First-principles data

3R-gallium monoselenide, +2.4% [1-100] uniaxial strain by r²SCAN+D3(BJ) → strain energy Es 4.090 meV per atom, uniaxial normal stress (compression negative) 2.232 GPa
YNiIn (P-62m), (10-10) biaxial strain, ε = +2% by r2SCAN meta-GGA → c-axis length 3.842 Å, mass per unit volume 7.113 g/cm^3, nearest-neighbor distance averaged over all atoms 2.794 Å, minimum first-shell coordination distance d_min of Y 2.919 Å, maximum first-shell bond length around yttrium 3.313 Å, relative change in the (10-10) interplanar spacing -2.020 %; vs experiment: unstrained YNiIn (Fe2P type, P-62m): a = 7.486, c = 3.784 Å
SiF4 (I-43m) by r²SCAN+D3(BJ) → ν_VRH 0.295
monoclinic KO₃Cl (P2₁/m) by GGA-PBEsol (remark: without LO-TO splitting) → highest Γ-point phonon frequency 936 cm^-1; vs experiment: highest zone-centre phonon 982 cm⁻¹ (Raman)
MnGe (P213), +1% biaxial strain in the (111) plane by PBEsol+DMFT → largest long-lived d-shell local moment in the paramagnetic state 1.364 μ_B, instantaneous d-shell moment (maximum over sites) 2.339 μ_B, ratio of the quasiparticle effective mass to the band mass 2.877
ZnTe (R3m) by DSH → computed Eg (direct) 2.577 eV; vs experiment: ZnTe (F-43m): band gap 2.26 eV (bulk)
C₄H₆Se₂ (Fdd2) by r²SCAN+D3(BJ) → CBM effective mass 1.11 m₀
Ca₂SiSe₄ (P2₁/m), constrained to the Ca₂SiS₄ lattice by HSE06 hybrid DFT → nearest-neighbor distance averaged over all atoms 2.411 Å, Se-site bond distance averaged over the first neighbor shell 2.227 Å
KNaSe (P4/nmm) by GGA-PBEsol → modulus of rigidity (Hill average) 12.31 GPa, E_VRH 31.16 GPa, elastic constant C11 41.81 GPa, elastic constant C12 6.37 GPa, elastic constant C13 16.48 GPa
Rb2GeBr3Cl2I (Cm), Cm order with 60% unlike pairs by r2SCAN meta-GGA → strong-absorption edge at α = 10 × 10⁴ cm⁻¹ 5.233 eV, optical reflectance for 589 nm light 11.65 %, real part of the complex refractive index at 589 nm 1.964, extinction coefficient at 589 nm 0.327, real part of the complex refractive index at 193 nm 2.176, extinction coefficient at 193 nm 0.588
C₆H₈Cl₂N₂Pd (P2/c) by GGA-PBEsol → directionally averaged hole effective mass (harmonic mean) 1.063 m₀
Cu₂ZnGeTe₄ (Ama2), +1.5% [010] uniaxial strain by GGA-PBEsol → strain energy Es 1.118 meV per atom, uniaxial normal stress (compression negative) 0.901 GPa
Pb₄GaTaO₈ (Cmmm), at a pressure of 4 GPa by GGA-PBEsol → directionally averaged hole effective mass (harmonic mean) 0.420 m₀
AsN₉ (R-3) by rev-vdW-DF2 → V/N 14.8 Å3/atom
Sr3Fe2O5 (Cmmm) by SevenNet-l3i5 (machine-learned potential) → V/N 14.9 Å3/atom
NbW5Mo (Fmm2), +2% biaxial strain in the (010) plane, other dimensions held by r2SCAN meta-GGA → nearest-neighbor distance averaged over all atoms 2.772 Å, minimum first-shell coordination distance d_min of W 2.772 Å, maximum first-shell bond length around tungsten 3.282 Å
C₂H₁₀N₂O₅ (P2₁2₁2), at a pressure of 4 GPa by DD-RSH-CAM → computed Eg (direct) 7.878 eV
CTe2 (P42/mnm), at 2 GPa by r²SCAN+rVV10 (remark: without LO-TO splitting) → highest Γ-point phonon frequency 1116 cm^-1
HfPt₂S₆ (C2/m) by rev-vdW-DF2 → computed bandgap energy 0.65 eV
C₁₀H₁₀Br₂N₂ (P-1), at a pressure of 4 GPa by HISS → computed bandgap energy 2.06 eV
Zr₆N (P-31m), +1% [11-20] uniaxial strain, lateral dimensions fixed by DFT-LDA → mean density of states in a window of roughly ±0.2 eV centred on EF 0.943 states/eV per atom
RbErS₂ (R-3m), at a pressure of 6 GPa by r2SCAN meta-GGA → magnetization M 0.75 μB per atom
SbNS₂Cl₆ (Immm), at a pressure of 4 GPa by DD-RSH-CAM → computed Eg (direct) 3.143 eV
D022 VNi3 (I4/mmm) by GGA-PBEsol → mass per unit volume 8.758 g/cm^3, nearest-neighbor distance averaged over all atoms 2.461 Å, cell parameter a 3.480 Å, c-axis length 7.107 Å, mean distance d_avg of the 12 nearest atoms from the Ni site 2.478 Å; vs experiment: a = 3.542, c = 7.173 Å (D022)
Ir5Pd (P4/mmm) by DFT-LDA → mean density of states in a window of roughly ±0.2 eV centred on EF 1.084 states/eV per atom
Sr₃WS₆ (C2/m) by rSCAN → computed Eg (direct) 0.573 eV
Rh₂NiCuAl₄ (Amm2), at a pressure of 20 GPa by r2SCAN meta-GGA → cell parameter a 4.082 Å, cell parameter along the b axis 5.576 Å, c-axis length 8.249 Å, mass per unit volume 7.710 g/cm^3, nearest-neighbor distance averaged over all atoms 2.457 Å, minimum first-shell coordination distance d_min of Cu 2.457 Å
C17H22B10 (P-1), at 4 GPa by r²SCAN+D3(BJ) → computed Eg (direct) 2.003 eV
InAl₃BSb₅ (R3m) by GGA-PBEsol → V/N 28.1 Å3/atom
Sb₂Ga₂SSe₅ (P-3m1) by BEEF-vdW → mean density of states in a window of roughly ±0.2 eV centred on EF 0.202 states/eV per atom
W₂Fe₆SiGe₃ (I4mm), (001) biaxial strain, ε = +1.2% by PET-OMAD-S (machine-learned potential) → V/N 11.8 Å3/atom
MgZnSiAl₂ (I4mm), +3% [110] uniaxial strain by r²SCAN+D4 → mean density of states in a window of roughly ±0.2 eV centred on EF 0.300 states/eV per atom, strain energy Es 3.349 meV per atom, uniaxial normal stress (compression negative) 2.071 GPa